| Formula | Symmetry | Case | Functional | Average volume per atom [Å^3/atom] | expt. |
|---|---|---|---|---|---|
| Cd2Sn2NAs3 | C2 | - | SOGGA | 24 | - |
| AgPdMg$_{4}$ | P4/mmm | - | r2SCAN+SOC | 19 | - |
| Zn$_{6}$Te$_{5}$O | P31m | - | DFT (r2SCAN) | 25 | - |
| BaCu4As2 | Cmmm | +2.4% biaxial strain in the (100) plane | HSE12s+SOC | 20 | unstrained BaCu4As2 (R-3m): volume 18.09 Å³/atom (diffraction) |